DFT results

[HSE06] MgGeN2 (P3m1), (11-20) surface, 8.1 Å film: theoretical electronic band gap = 1.91 eV; vs experimental value: MgGeN2 (Pna21): band gap = 4.28 eV (film, optical transmittance)
[WC] wurtzite MgTe(10-10), 4.0-Å-thick slab: theoretical electronic band gap = 2.85 eV; vs experimental value: bulk MgTe (β, wurtzite, P63mc): band gap = 3.49 eV (direct)
[LDA] orthorhombic TiWO4(100) (Pmma, no. 51), 5.9-Å-thick slab: theoretical electronic band gap = 0.00 eV
[PBEsol] TiAl (C2/m), (010) surface, 4.4 Å film: theoretical electronic band gap = 0.00 eV; vs experimental value: bulk TiAl (P4/mmm): band gap = 0 eV (metallic, no gap)
[PBE] In4PSb3 (Cm): theoretical electronic band gap = 0.00 eV
[PBE] orthorhombic Pb7La3(100) (Cmmm, no. 65), 7.1-Å-thick slab: theoretical electronic band gap = 0.00 eV
[HSE06] Tl2SeS (Ima2): theoretical electronic band gap = 1.02 eV
[HSE06] tetragonal ordered ZnS0.8Te0.2 (I-4m2, no. 119): theoretical electronic band gap = 2.08 eV
[PBEsol] tetragonal SnSe2(110) (I-42d, no. 122), 10.2-Å-thick slab: theoretical electronic band gap = 1.09 eV; vs experimental value: bulk SnSe2 (P-3m1): band gap = 1.02 eV
[PBE] orthorhombic ordered LiInTa1.5Nb0.5N4 (C222, no. 21): theoretical electronic band gap = 0.00 eV
[HSE06@PBE] ZrOS (P213): theoretical electronic band gap = 3.77 eV
[HSE06@PBE] monoclinic ordered Ge0.5Si0.5O2(001) (P2_1/c, no. 14), 4.7-Å-thick slab: theoretical electronic band gap = 6.08 eV
[HSEsol] hexagonal ordered ZnS0.5Se0.5(10-10) (P6_3mc, no. 186), 10.3-Å-thick slab: theoretical electronic band gap = 2.34 eV
[GLLB-SC] rock-salt BaSe(001), 6.6-Å-thick slab: theoretical electronic band gap = 4.26 eV; vs experimental value: bulk BaSe (NaCl type, Fm-3m): band gap = 3.42 eV (single crystal, 2 K, indirect, X conduction band to Γ valence band)
[HSE06@PBE] orthorhombic ordered Sn0.5Ge0.5O2(010) (Cmmm, no. 65), 13.3-Å-thick slab: theoretical electronic band gap = 2.25 eV
[PBE+D3(BJ)] monoclinic SnHf3Se2S6 (C2/m, no. 12), freestanding sheet, 1L: theoretical electronic band gap = 0.00 eV